First-principles data

Calculations on Ba2TiO4 in P21/c (temperature: 300) with Boltzmann equation in the hybrid HSE06 yield a mean phonon thermal conductivity at 300 K from Boltzmann transport with the HSE06 hybrid functional of 1.10 W/(m·K), a κL along the lowest-κ direction at 300 K (HSE06, BTE) of 0.95 W/(m·K), a highest-to-lowest directional ratio of lattice thermal conductivity κl at 300 K obtained by solving the BTE with HSE06 of 1.38, a mode-averaged phonon linewidth normalized by frequency at 300 K with the HSE06 hybrid functional of 5.7 % and an off-diagonal fraction κOD/κL at 300 K from phonon Boltzmann transport at the HSE06 level of 34.62 %.
Calculations on ZnCoRhO4 in Imma (temperature: 300) with Boltzmann equation in the hybrid HSE06 yield a mean phonon thermal conductivity at 300 K from Boltzmann transport with the HSE06 hybrid functional of 53.31 W/(m·K), a κL along the lowest-κL direction (HSE06, 300 K) of 52.2 W/(m·K), a highest-to-lowest directional ratio of lattice thermal conductivity κl at 300 K obtained by solving the BTE with HSE06 of 1.07, a mean relative phonon linewidth at 300 K (BTE, HSE06) of 0.38 % and an off-diagonal fraction κOD/κL at 300 K from phonon Boltzmann transport at the HSE06 level of 0.44 %.
Calculations on Cu2Be13Te14 in Pm (temperature: 300) with Boltzmann equation in the hybrid HSE06 yield a mean phonon thermal conductivity at 300 K from Boltzmann transport with the HSE06 hybrid functional of 4.83 W/(m·K), a κL along the lowest-κ direction at 300 K (HSE06, BTE) of 2.06 W/(m·K), a highest-to-lowest directional ratio of lattice thermal conductivity κl at 300 K obtained by solving the BTE with HSE06 of 3.16, a mean relative phonon linewidth at 300 K (BTE, HSE06) of 2.49 % and an off-diagonal fraction κOD/κL at 300 K from phonon Boltzmann transport at the HSE06 level of 9.69 %.
Calculations on NiMnF6 in R-3 (temperature: 300) with Boltzmann equation in the hybrid HSE06 (remark: without scattering by spins) yield a mean phonon thermal conductivity at 300 K from Boltzmann transport with the HSE06 hybrid functional of 5.75 W/(m·K), a κL along the lowest-κ direction at 300 K (HSE06, BTE) of 5.05 W/(m·K) and a highest-to-lowest directional ratio of lattice thermal conductivity κl at 300 K obtained by solving the BTE with HSE06 of 1.42.
Calculations on La4O4(SeO3)Se in P-1 (temperature: 300) with Boltzmann equation in the hybrid HSE06 yield a mean phonon thermal conductivity at 300 K from Boltzmann transport with the HSE06 hybrid functional of 1.06 W/(m·K), a κL along the lowest-κ direction at 300 K (HSE06, BTE) of 0.64 W/(m·K), a highest-to-lowest directional ratio of lattice thermal conductivity κl at 300 K obtained by solving the BTE with HSE06 of 2.02, a mode-averaged phonon linewidth normalized by frequency at 300 K with the HSE06 hybrid functional of 6.5 % and a fraction of the lattice thermal conductivity due to wave-like tunneling at 300 K with the HSE06 hybrid functional of 43 %.
With Boltzmann equation in the hybrid HSE06, we obtain for FeIrSb5Te in C2/m (temperature: 300, grain: 50) (remark: k-mesh untested) a mean phonon thermal conductivity at 300 K from Boltzmann transport with the HSE06 hybrid functional of 13.92 W/(m·K), a κL along the lowest-κ direction at 300 K (HSE06, BTE) of 13.22 W/(m·K), a highest-to-lowest directional ratio of lattice thermal conductivity κl at 300 K obtained by solving the BTE with HSE06 of 1.11 and an average lattice thermal conductivity at 300 K for a grain size of 50 nm (HSE06) of 3.7 W/(m·K).
Calculations on Pd2Al2O7 in C2/m (temperature: 300) with Boltzmann equation in the hybrid HSE06 yield a mean phonon thermal conductivity at 300 K from Boltzmann transport with the HSE06 hybrid functional of 36.97 W/(m·K), a κL along the lowest-κL direction (HSE06, 300 K) of 7.08 W/(m·K), a lattice thermal conductivity anisotropy κ_max/κ_min at 300 K (HSE06) of 11.2, a mode-averaged phonon linewidth normalized by frequency at 300 K with the HSE06 hybrid functional of 0.6 % and an off-diagonal fraction κOD/κL at 300 K from phonon Boltzmann transport at the HSE06 level of 1.19 %.
Calculations on RbGa5SnP6 in P3m1 (temperature: 300) with Boltzmann equation in the hybrid HSE06 yield a mean phonon thermal conductivity at 300 K from Boltzmann transport with the HSE06 hybrid functional of 10.45 W/(m·K), a κL along the lowest-κL direction (HSE06, 300 K) of 2.31 W/(m·K), a lattice thermal conductivity anisotropy κ_max/κ_min at 300 K (HSE06) of 6.3, a mode-averaged phonon linewidth normalized by frequency at 300 K with the HSE06 hybrid functional of 0.7 % and an off-diagonal fraction κOD/κL at 300 K from phonon Boltzmann transport at the HSE06 level of 0.68 %.
With Boltzmann equation in the hybrid HSE06, we obtain for ordered In0.2Ga0.8N in I-4 (temperature: 300) a mean phonon thermal conductivity at 300 K from Boltzmann transport with the HSE06 hybrid functional of 84.10 W/(m·K), a κL along the lowest-κ direction at 300 K (HSE06, BTE) of 83.08 W/(m·K), a highest-to-lowest directional ratio of lattice thermal conductivity κl at 300 K obtained by solving the BTE with HSE06 of 1.02, a mean relative phonon linewidth at 300 K (BTE, HSE06) of 0.21 % and an off-diagonal fraction κOD/κL at 300 K from phonon Boltzmann transport at the HSE06 level of 0.13 %. Experiment gives In0.2Ga0.8N (alloy, P63mc) a thermal conductivity of 4.7 W/(m K) (film, doped, 125 nm, along c, 295 K, time-domain thermoreflectance).
Calculations on Be3WN4 in P-43m (temperature: 300, grain: 20) with Boltzmann equation in the hybrid HSE06 yield a mean phonon thermal conductivity at 300 K from Boltzmann transport with the HSE06 hybrid functional of 57.46 W/(m·K), a κL along the lowest-κ direction at 300 K (HSE06, BTE) of 57.46 W/(m·K), a highest-to-lowest directional ratio of lattice thermal conductivity κl at 300 K obtained by solving the BTE with HSE06 of 1.00, a mean relative phonon linewidth at 300 K (BTE, HSE06) of 0.40 %, an off-diagonal fraction κOD/κL at 300 K from phonon Boltzmann transport at the HSE06 level of 1.00 % and an average lattice thermal conductivity at 300 K for a grain size of 20 nm (HSE06) of 12.3 W/(m·K).
With Boltzmann equation in the hybrid HSE06, we obtain for Ca3N2 in C2/m (temperature: 300) a mean phonon thermal conductivity at 300 K from Boltzmann transport with the HSE06 hybrid functional of 2.86 W/(m·K), a κL along the lowest-κ direction at 300 K (HSE06, BTE) of 2.24 W/(m·K), a highest-to-lowest directional ratio of lattice thermal conductivity κl at 300 K obtained by solving the BTE with HSE06 of 1.53, a mean relative phonon linewidth at 300 K (BTE, HSE06) of 4.27 % and an off-diagonal fraction κOD/κL at 300 K from phonon Boltzmann transport at the HSE06 level of 25.27 %.
With Boltzmann equation in the hybrid HSE06, we obtain for Sr5Bi2O2 in P4/mmm (temperature: 300) a mean phonon thermal conductivity at 300 K from Boltzmann transport with the HSE06 hybrid functional of 1.97 W/(m·K), a κL along the lowest-κ direction at 300 K (HSE06, BTE) of 1.79 W/(m·K), a highest-to-lowest directional ratio of lattice thermal conductivity κl at 300 K obtained by solving the BTE with HSE06 of 1.14, a mean relative phonon linewidth at 300 K (BTE, HSE06) of 5.71 % and an off-diagonal fraction κOD/κL at 300 K from phonon Boltzmann transport at the HSE06 level of 8.69 %.
Calculations on BaSnIr2O6 in P6_3/m (temperature: 300) with Boltzmann equation in the hybrid HSE06 yield a mean phonon thermal conductivity at 300 K from Boltzmann transport with the HSE06 hybrid functional of 17.65 W/(m·K), a κL along the lowest-κL direction (HSE06, 300 K) of 5.22 W/(m·K), a lattice thermal conductivity anisotropy κ_max/κ_min at 300 K (HSE06) of 4.6, a mode-averaged phonon linewidth normalized by frequency at 300 K with the HSE06 hybrid functional of 0.7 % and an off-diagonal fraction κOD/κL at 300 K from phonon Boltzmann transport at the HSE06 level of 2.13 %.
Calculations on Ba6Ni5O15 in R32 (temperature: 300) with Boltzmann equation in the hybrid HSE06 (remark: without scattering by spins) yield a mean phonon thermal conductivity at 300 K from Boltzmann transport with the HSE06 hybrid functional of 2.14 W/(m·K), a κL along the lowest-κ direction at 300 K (HSE06, BTE) of 1.84 W/(m·K) and a highest-to-lowest directional ratio of lattice thermal conductivity κl at 300 K obtained by solving the BTE with HSE06 of 1.49.
Calculations on BaMgNi2O6 in R-3 (temperature: 300) with Boltzmann equation in the hybrid HSE06 yield a mean phonon thermal conductivity at 300 K from Boltzmann transport with the HSE06 hybrid functional of 19.22 W/(m·K), a κL along the lowest-κL direction (HSE06, 300 K) of 7.63 W/(m·K), a lattice thermal conductivity anisotropy κ_max/κ_min at 300 K (HSE06) of 3.3, a mode-averaged phonon linewidth normalized by frequency at 300 K with the HSE06 hybrid functional of 0.6 % and an off-diagonal fraction κOD/κL at 300 K from phonon Boltzmann transport at the HSE06 level of 1.01 %.
Calculations on TbY3O6 in Ia-3 (temperature: 300) with Boltzmann equation in the hybrid HSE06 yield a mean phonon thermal conductivity at 300 K from Boltzmann transport with the HSE06 hybrid functional of 10.28 W/(m·K), a κL along the lowest-κL direction (HSE06, 300 K) of 10.3 W/(m·K), a highest-to-lowest directional ratio of lattice thermal conductivity κl at 300 K obtained by solving the BTE with HSE06 of 1.00, a mean relative phonon linewidth at 300 K (BTE, HSE06) of 1.50 % and an off-diagonal fraction κOD/κL at 300 K from phonon Boltzmann transport at the HSE06 level of 7.00 %.
With Boltzmann equation in the hybrid HSE06, we obtain for NaAuS in Ccc2 (temperature: 300) a mean phonon thermal conductivity at 300 K from Boltzmann transport with the HSE06 hybrid functional of 0.93 W/(m·K), a κL along the lowest-κ direction at 300 K (HSE06, BTE) of 0.84 W/(m·K), a highest-to-lowest directional ratio of lattice thermal conductivity κl at 300 K obtained by solving the BTE with HSE06 of 1.31, a mean relative phonon linewidth at 300 K (BTE, HSE06) of 4.30 % and an off-diagonal fraction κOD/κL at 300 K from phonon Boltzmann transport at the HSE06 level of 20.00 %.
Calculations on c-BN (temperature: 300, grain: 20) with Boltzmann equation in the hybrid HSE06 yield a mean phonon thermal conductivity at 300 K from Boltzmann transport with the HSE06 hybrid functional of 971.21 W/(m·K), a κL along the lowest-κ direction at 300 K (HSE06, BTE) of 971.21 W/(m·K), a highest-to-lowest directional ratio of lattice thermal conductivity κl at 300 K obtained by solving the BTE with HSE06 of 1.00, a mean relative phonon linewidth at 300 K (BTE, HSE06) of 0.04 %, an off-diagonal fraction κOD/κL at 300 K from phonon Boltzmann transport at the HSE06 level of 0.17 % and an average lattice thermal conductivity at 300 K for a grain size of 20 nm (HSE06) of 69.1 W/(m·K). In the lab, it shows a thermal conductivity of 748 W/(m K) (cubic, 300 K).
Calculations on α-CuMoO4 (temperature: 300) with Boltzmann equation in the hybrid HSE06 (remark: without scattering by spins) yield a mean phonon thermal conductivity at 300 K from Boltzmann transport with the HSE06 hybrid functional of 1.42 W/(m·K), a κL along the lowest-κ direction at 300 K (HSE06, BTE) of 0.88 W/(m·K) and a highest-to-lowest directional ratio of lattice thermal conductivity κl at 300 K obtained by solving the BTE with HSE06 of 2.18.
With Boltzmann equation in the hybrid HSE06, we obtain for alpha-CsSb in P2_12_12_1 (temperature: 300) a mean phonon thermal conductivity at 300 K from Boltzmann transport with the HSE06 hybrid functional of 0.24 W/(m·K), a κL along the lowest-κ direction at 300 K (HSE06, BTE) of 0.18 W/(m·K), a highest-to-lowest directional ratio of lattice thermal conductivity κl at 300 K obtained by solving the BTE with HSE06 of 2.07, a mean relative phonon linewidth at 300 K (BTE, HSE06) of 4.80 % and an off-diagonal fraction κOD/κL at 300 K from phonon Boltzmann transport at the HSE06 level of 28.00 %.
With Boltzmann equation in the hybrid HSE06, we obtain for CaNiCo2O6 in P-31m (temperature: 300) a mean phonon thermal conductivity at 300 K from Boltzmann transport with the HSE06 hybrid functional of 38.71 W/(m·K), a κL along the lowest-κ direction at 300 K (HSE06, BTE) of 9.23 W/(m·K), a highest-to-lowest directional ratio of lattice thermal conductivity κl at 300 K obtained by solving the BTE with HSE06 of 5.79, a mean relative phonon linewidth at 300 K (BTE, HSE06) of 0.46 % and an off-diagonal fraction κOD/κL at 300 K from phonon Boltzmann transport at the HSE06 level of 1.12 %.
With Boltzmann equation in the hybrid HSE06, we obtain for spinel ZnGa2O4 (temperature: 300) a mean phonon thermal conductivity at 300 K from Boltzmann transport with the HSE06 hybrid functional of 23.35 W/(m·K), a κL along the lowest-κ direction at 300 K (HSE06, BTE) of 23.35 W/(m·K), a highest-to-lowest directional ratio of lattice thermal conductivity κl at 300 K obtained by solving the BTE with HSE06 of 1.00, a mean relative phonon linewidth at 300 K (BTE, HSE06) of 1.59 % and an off-diagonal fraction κOD/κL at 300 K from phonon Boltzmann transport at the HSE06 level of 3.14 %. In experiments on ZnGa2O4 (Fd-3m), the thermal conductivity is 22.1 W/(m K) (single crystal, 295 K, laser flash diffusivity).
With Boltzmann equation in the hybrid HSE06, we obtain for triclinic perovskite BiNiO3 (temperature: 300) (remark: without scattering by spins) a mean phonon thermal conductivity at 300 K from Boltzmann transport with the HSE06 hybrid functional of 2.39 W/(m·K), a κL along the lowest-κ direction at 300 K (HSE06, BTE) of 1.87 W/(m·K) and a highest-to-lowest directional ratio of lattice thermal conductivity κl at 300 K obtained by solving the BTE with HSE06 of 1.62.
With Boltzmann equation in the hybrid HSE06, we obtain for Ni2Ge3O8 in C2/m (temperature: 300) (remark: without scattering by spins) a mean phonon thermal conductivity at 300 K from Boltzmann transport with the HSE06 hybrid functional of 17.19 W/(m·K), a κL along the lowest-κ direction at 300 K (HSE06, BTE) of 12.69 W/(m·K) and a highest-to-lowest directional ratio of lattice thermal conductivity κl at 300 K obtained by solving the BTE with HSE06 of 1.70.
Calculations on half-Heusler LaPdBi (temperature: 300) with Boltzmann equation in the hybrid HSE06 yield a mean phonon thermal conductivity at 300 K from Boltzmann transport with the HSE06 hybrid functional of 3.52 W/(m·K), a κL along the lowest-κ direction at 300 K (HSE06, BTE) of 3.52 W/(m·K), a highest-to-lowest directional ratio of lattice thermal conductivity κl at 300 K obtained by solving the BTE with HSE06 of 1.00, a mode-averaged phonon linewidth normalized by frequency at 300 K with the HSE06 hybrid functional of 1.0 % and an off-diagonal fraction κOD/κL at 300 K from phonon Boltzmann transport at the HSE06 level of 1.19 %.
Calculations on BaMgPt2O6 in P63/mcm (temperature: 300) with Boltzmann equation in the hybrid HSE06 yield a mean phonon thermal conductivity at 300 K from Boltzmann transport with the HSE06 hybrid functional of 11.67 W/(m·K), a κL along the lowest-κL direction (HSE06, 300 K) of 2.87 W/(m·K), a lattice thermal conductivity anisotropy κ_max/κ_min at 300 K (HSE06) of 5.6, a mode-averaged phonon linewidth normalized by frequency at 300 K with the HSE06 hybrid functional of 1.0 % and an off-diagonal fraction κOD/κL at 300 K from phonon Boltzmann transport at the HSE06 level of 1.78 %.
Calculations on AuGaO2 in R-3m (temperature: 300) with Boltzmann equation in the hybrid HSE06 yield a mean phonon thermal conductivity at 300 K from Boltzmann transport with the HSE06 hybrid functional of 23.47 W/(m·K), a κL along the lowest-κ direction at 300 K (HSE06, BTE) of 19.83 W/(m·K), a highest-to-lowest directional ratio of lattice thermal conductivity κl at 300 K obtained by solving the BTE with HSE06 of 1.55, a mean relative phonon linewidth at 300 K (BTE, HSE06) of 1.50 % and an off-diagonal fraction κOD/κL at 300 K from phonon Boltzmann transport at the HSE06 level of 1.00 %.
Calculations on YbYHf2Si8C3N11 in P1 (temperature: 300) with Boltzmann equation in the hybrid HSE06 yield a mean phonon thermal conductivity at 300 K from Boltzmann transport with the HSE06 hybrid functional of 2.72 W/(m·K), a κL along the lowest-κ direction at 300 K (HSE06, BTE) of 2.48 W/(m·K), a highest-to-lowest directional ratio of lattice thermal conductivity κl at 300 K obtained by solving the BTE with HSE06 of 1.18, a mean relative phonon linewidth at 300 K (BTE, HSE06) of 1.91 % and an off-diagonal fraction κOD/κL at 300 K from phonon Boltzmann transport at the HSE06 level of 16.12 %.
Calculations on MgMnSe2 in P-4m2 (temperature: 300) with Boltzmann equation in the hybrid HSE06 (remark: without scattering by spins) yield a mean phonon thermal conductivity at 300 K from Boltzmann transport with the HSE06 hybrid functional of 15.36 W/(m·K), a κL along the lowest-κL direction (HSE06, 300 K) of 15.2 W/(m·K) and a highest-to-lowest directional ratio of lattice thermal conductivity κl at 300 K obtained by solving the BTE with HSE06 of 1.03.
Calculations on phenakite (Be2SiO4) (temperature: 300) with Boltzmann equation in the hybrid HSE06 yield a mean phonon thermal conductivity at 300 K from Boltzmann transport with the HSE06 hybrid functional of 61.64 W/(m·K), a κL along the lowest-κ direction at 300 K (HSE06, BTE) of 51.81 W/(m·K), a highest-to-lowest directional ratio of lattice thermal conductivity κl at 300 K obtained by solving the BTE with HSE06 of 1.57, a mean relative phonon linewidth at 300 K (BTE, HSE06) of 0.31 % and an off-diagonal fraction κOD/κL at 300 K from phonon Boltzmann transport at the HSE06 level of 1.36 %.
Calculations on ilmenite-type KSbO3 (temperature: 300) with Boltzmann equation in the hybrid HSE06 yield a mean phonon thermal conductivity at 300 K from Boltzmann transport with the HSE06 hybrid functional of 6.39 W/(m·K), a κL along the lowest-κL direction (HSE06, 300 K) of 2.38 W/(m·K), a lattice thermal conductivity anisotropy κ_max/κ_min at 300 K (HSE06) of 3.5, a mode-averaged phonon linewidth normalized by frequency at 300 K with the HSE06 hybrid functional of 1.7 % and an off-diagonal fraction κOD/κL at 300 K from phonon Boltzmann transport at the HSE06 level of 3.15 %.
With Boltzmann equation in the hybrid HSE06, we obtain for GaAlO3 in Pnma (temperature: 300) a mean phonon thermal conductivity at 300 K from Boltzmann transport with the HSE06 hybrid functional of 23.19 W/(m·K), a κL along the lowest-κL direction (HSE06, 300 K) of 15.7 W/(m·K), a highest-to-lowest directional ratio of lattice thermal conductivity κl at 300 K obtained by solving the BTE with HSE06 of 2.15, a mean relative phonon linewidth at 300 K (BTE, HSE06) of 0.96 % and an off-diagonal fraction κOD/κL at 300 K from phonon Boltzmann transport at the HSE06 level of 1.58 %.